Mg2SeTe (R-3m, no. 166), under biaxial strain of -1.6% in the (0001) plane; r²SCAN; volume 22.7 Å³/atom
Mg3Y6AlIn2 (Immm, no. 71); r²SCAN; density of states within about 0.4 eV of the Fermi level 0.599 states/eV per atom; highest zone-centre vibration of the computed cell 242.9 cm⁻¹; energy of mixing from MgY2Al and MgY2In in the Fm-3m structure -0.879 meV/atom
CsRb2NbSe3Te (Cm, no. 8), +1% [010] uniaxial strain; r²SCAN; lowest optical phonon at the zone centre (negative if imaginary) 29.40 cm⁻¹
Ga2AlN3 (I-4m2, no. 119); B3LYP; calculated band gap 4.20 eV [measured: Ga2AlN3 (alloy, P63mc): band gap 4.09 eV (film, photoluminescence peak)]
RuCuAl4 (P4/mcc, no. 124); GGA-PBEsol; calculated band gap 0.00 eV
CdSiF6 (R-3, no. 148), under biaxial strain of +1% in the (10-10) plane; vdW-DF3-opt1; calculated smallest direct gap 5.049 eV
In2GaAl3As6 (P31m, no. 157); evGW0@PBEsol; calculated band gap 1.54 eV
TiHfN2 (R-3m); r²SCAN+SOC; density of states within about 0.2 eV of the Fermi level 0.392 states/eV per atom; mean Fermi velocity 6.417 10⁵ m/s